First-principles data

When K<sub>2</sub>LiVS<sub>4</sub> (Fddd) (ε<sub>biax</sub> = -2% in the (001) plane) is calculated with DFT-PBEsol, the mean electron mass is 1.57 electron masses.
When NaAlH4 (I-4m2) is calculated with rSCAN, the calculated band gap is 2.68 eV.
We ran DFT-PBEsol on α-quartz beryllium fluoride (ε<sub>biax</sub> = +1.5% in the (0001) plane) and found that its volume is 11.6 Å³ per atom. Measurements on unstrained BeF2 (P3121) find a volume of 11.21 Å³/atom (100 K, diffraction).
We ran PET-MAD-S 1.6+D3(BJ) (machine-learned potential) on W<sub>2</sub>Mo<sub>2</sub>S<sub>5</sub>Se<sub>3</sub> (P3m1) (ε<sub>biax</sub> = +3.6% in the (0001) plane) and found that its volume is 20.0 Å³ per atom.
When ordered AlSe<sub>0.5</sub>S<sub>0.5</sub> (P-6m2) is calculated with DFT (LDA), the lowest optical phonon at the zone centre (negative if imaginary) is 23.46 cm⁻¹.
We ran PBE+D3(BJ) on zirconium diselenide (ZrSe<sub>2</sub>) (P-3m1) (external pressure of 2 GPa) (remark: doubtful) and found that its density of states within about 0.2 eV of the Fermi level is 0.103 states/eV per atom.
We ran WC on Rb2Li2TeSe3 (P3m1) (at 0.5 GPa) and found that its hole mass (harmonic mean over directions) is 1.103 m_e.
When NaBaSnBiO<sub>6</sub> (F-43m) is calculated with DFT-PBE, the volume is 15.3 Å³ per atom.
We ran PET-OMAD-S (machine-learned potential) on In3AlSb4 (P3m1) and found that its volume is 33.1 Å³ per atom.
We ran rVV10 on titanium orthosilicate (TiSiO<sub>4</sub>) (P2/c) (remark: doubtful) and found that its hole mass (harmonic mean over directions) is 1.673 m_e.
We ran PBE+D3(BJ) on MoVS2Se2 (P3m1) (+2.4% biaxial strain in the (0001) plane) and found that its volume is 18.8 Å³ per atom.
We ran DFT-r2SCAN on cubic perovskite lanthanum aluminate and found that its volume is 10.8 Å³ per atom. In experiments on it, the volume is 11.08 Å³/atom (diffraction).
We ran DFT-PBE on CdMg2O3 (I-4m2) and found that its density is 4.233 g/cm³, its mean distance to the nearest neighbour is 2.035 Å, its lattice constant a is 3.371 Å, its lattice constant c is 14.43 Å and its mean distance from the Mg site to its 4 nearest neighbours is 2.003 Å.
We ran PBE+U on Rb<sub>2</sub>MnSn<sub>2</sub>O<sub>6</sub> (C222<sub>1</sub>) and found that its largest spin moment on one atom is 4.570 μB.
We ran PBE+D3(BJ) on WSSe (P-3m1) and found that its volume is 18.6 Å³ per atom.
When Y<sub>2</sub>ScInN<sub>4</sub> (P2/m) is calculated with DFT-PBEsol (remark: without LO-TO splitting), the top optical phonon is 572 cm⁻¹.
We ran DFT-PBEsol on Zr<sub>2</sub>N<sub>2</sub>S (P-3m1) and found that its lattice constant a is 3.594 Å, its lattice constant c is 6.371 Å, its density is 5.650 g/cm³, its mean distance to the nearest neighbour is 2.258 Å, its shortest distance from N to its first shell of neighbours is 2.123 Å and its longest distance from N to its first shell of neighbours is 2.168 Å. As measured, it has a = 3.605, c = 6.421 Å (powder, diffraction).
We ran MACE-MPA-0 (machine-learned potential) on RbLuAsI (R3m) and found that its bulk modulus is 16 GPa.
When TaVSi<sub>4</sub> (P2) (+3% equibiaxial strain in (001), other strain components zero) is calculated with DFT-r2SCAN, the density of states within about 0.4 eV of the Fermi level is 0.385 states/eV per atom.
We ran PET-OMat-S (machine-learned potential) on BaTiO3 (Amm2) and found that its volume is 13.6 Å³ per atom. Measurements on BaTiO3 (Amm2) find a volume of 12.87 Å³/atom (diffraction).
We ran DFT-PBEsol on CoNiGe2 (Pmn21) and found that its energy of formation is -0.35 eV per atom.
When AuScO<sub>2</sub> (P6<sub>3</sub>/mmc) (+3% equibiaxial strain in (0001), other strain components zero) is calculated with revPBE, the mean electron mass is 0.61 electron masses.
We ran DFT-PBEsol on BaCrSb<sub>2</sub> (I4/mmm) (-2.25% axial strain along [001] at fixed cross-section) and found that its density of states within about 0.2 eV of the Fermi level is 0.751 states/eV per atom, its largest spin moment on one atom is 2.963 μB, its energy relative to the unstrained cell is 3.022 meV/atom and its uniaxial stress, positive in tension is -1.487 GPa.
When Pb<sub>2</sub>CuWS<sub>6</sub> (I4/m) is calculated with DFT-PBE, the calculated band gap is 0.00 eV.